crystal & symmetry & system & theory & remark & calculated band-gap energy [eV] & experiment \\
\hline
La3InO6 & Ia-3 & - & HSE & - & 3.07 & - \\
V6ZnSn & Pmma & no spin & r²SCAN & - & 0.00 & - \\
beta-BiFeO3 & Pnma & - & HSE & - & 2.92 & - \\
YBO3 & P2_1 & - & r²SCAN & - & 5.32 & - \\
CeVO4 & C2/m & - & HSE & - & 2.27 & CeVO4 (I41/amd): band gap 1.8 eV (powder, diffuse reflectance) \\
CaRhGa2 & Cmcm & - & r²SCAN & - & 0.00 & - \\
MnScCrTe4 & Imma & - & r2SCAN+rVV10 & - & 0.00 & - \\
Sr2Ge2Si & C2/c & - & r²SCAN & - & 0.00 & - \\
BaInAlSi & P1 & - & r²SCAN & - & 0.00 & - \\
HfWO5 & P4/nmm & - & r2SCAN+rVV10 & - & 2.81 & - \\
GaGeCO6 & P-1 & - & r2SCAN+rVV10 & - & 3.19 & - \\
Ti3Co3GaGe2 & P-62m & - & r²SCAN & - & 0.00 & - \\
FeInHf2O6 & P-1 & - & r2SCAN+U & - & 2.40 & - \\
Sc6TcO12 & R-3 & - & r²SCAN & - & 0.49 & - \\
FeGa4Al & I4/mcm & - & r²SCAN & - & 0.00 & - \\
Ni3(AsO4)2 & R-3m & - & r2SCAN+U & - & 2.92 & - \\
Sc4Mn2CH & Fd-3m & spin polarisation off & r²SCAN & - & 0.00 & - \\
PmUSn3 & P-4m2 & - & r²SCAN & 4f levels left out & 0.00 & - \\
ScSnSbS5 & P63mc & - & r2SCAN+rVV10 & - & 0.00 & - \\
TlSbSeS & P2_1/m & - & HSE & - & 0.66 & - \\
MgCoMnAlO6 & R-3 & - & r²SCAN & - & 1.52 & - \\
BiNbReO6 & R3 & - & r2SCANh & - & 1.27 & - \\
Fe3Ni24Ge5 & Pm-3m & - & r²SCAN & - & 0.00 & - \\
Mn5AgGe4 & Cm & - & r²SCAN & - & 0.00 & - \\